tetragonal ordered In0.5Ga0.5Te (space group P4/mmm, #123), at 6 GPa by MVS => density of states within about 0.2 eV of the Fermi energy 0.381 states/eV per atom
tetragonal Mn2NiSi (space group P4/mmm, #123) by PET-OMat-S (machine-learned potential) => modulus of rigidity (Hill average) 88.84 GPa, Young's modulus (Voigt–Reuss–Hill average) 225.2 GPa, Poisson's ratio (Voigt–Reuss–Hill average) 0.267
triclinic AlInS3Se3Zn3 (space group P1, #1) by PET-OMat-S (machine-learned potential) => formation energy from the elements -0.8 eV/atom
hexagonal close-packed Al, +1.6% uniaxial strain along [0001], other dimensions held by LDA (remark: doubtful) => energy relative to the unstrained structure 1.968 meV atom⁻¹
trigonal Mg8OTe7 (space group P3m1, #156) by PBEsol (remark: doubtful) => static dielectric constant 10
monoclinic AlNbO4 (space group C2/m), -2% biaxial strain in the (001) plane by r²SCAN => static dielectric constant 11; vs experiment: unstrained AlNbO4 (C2/m): static permittivity 12 (ceramic, microwave frequency)
hexagonal Cu2Ga3La (space group P6/mmm, #191) by TM => density of states within about 0.2 eV of the Fermi energy 0.291 states/eV per atom
1T-VTe2 (space group P-3m1), -4.5% biaxial strain in the (0001) plane by LDA => total magnetic moment per atom 0.1 μ_B/atom
tetragonal ordered ZrTe0.75Se0.25 (space group I4mm, #107) by r²SCAN+D3(BJ) => density of states within about 0.4 eV of the Fermi energy 0.529 states/eV per atom, highest Γ-point phonon frequency of the simulation cell 212.4 cm-1, ZrTe–ZrSe mixing energy (P4/nmm endmembers as reference) 17.02 meV atom⁻¹
Si-III, -2.4% biaxial strain in the (001) plane by B1WC => energy relative to the unstrained structure 15.35 meV atom⁻¹, average in-plane normal stress (+ tensile, − compressive) -5.783 GPa
orthorhombic F3Sb (space group Ama2, #40), at 1.5 GPa by HSE06+D3 => calculated band-gap energy 5.6 eV; vs experiment: F3Sb (Ama2) at ambient pressure: optical gap 4.3 eV (UV-vis-NIR absorption edge)
rhombohedral ordered PbS0.8Se0.2 (space group R-3m, #166) by r²SCAN+rVV10 (remark: doubtful) => harmonic average of the effective mass of holes over crystal directions 0.135 m_e